Crystal, Symmetry, measured, Functional, Room-temperature resistivity [uOhm cm]
TiCoAl5, P4/mmm, -, GGA-PBEsol, 12
Ti2TcB2, P4/mbm, -, GGA-PBEsol, 10
La2ScBi3Te2, I4/mmm, -, GGA-PBEsol, 16
Sc2ON, I41/amd, -, GGA-PBEsol, 11
PdGaO2, R-3m, -, GGA-PBEsol, 5
CuSe, P4/nmm, -, GGA-PBEsol, 24
Pt5InGe, P4/mmm, -, r²SCAN, 16
Li2PtSi, F-43m, -, r²SCAN, 10
rock-salt ThC, -, "resistivity 25 μΩ cm (NaCl type, 298 K)", r²SCAN, 54
ZrBe5, P6/mmm, -, r²SCAN, 31
LaGa2Al2, I4/mmm, -, r²SCAN, 21
LaYCF, P-3m1, -, r²SCAN, 201
HfBeB, P63/mmc, -, GGA-PBEsol, 12
NaCl-type LuBi, -, "resistivity 21.6 μΩ cm (single crystal, 300 K, four-probe)", GGA-PBEsol, 20
ThRu2Si2, I4/mmm, -, GGA-PBEsol, 19
Pd2CuZn, P4/mmm, -, r²SCAN, 3
Li4PdPt3H4, P4/mmm, -, r²SCAN, 4
SrCu2Ga2, I4/mmm, -, r²SCAN, 16
La3P2I, P-3m1, -, r²SCAN, 46
TiNb2Au2, I4mm, -, GGA-PBEsol, 33
Th2Ge, I4/mcm, -, r²SCAN, 22
NaGa4, I4/mmm, -, GGA-PBEsol, 14
SrPt3P, P4mm, -, GGA-PBEsol, 33
B2 NiSi, -, NiSi (Pnma): resistivity 14 μΩ cm, GGA-PBEsol, 20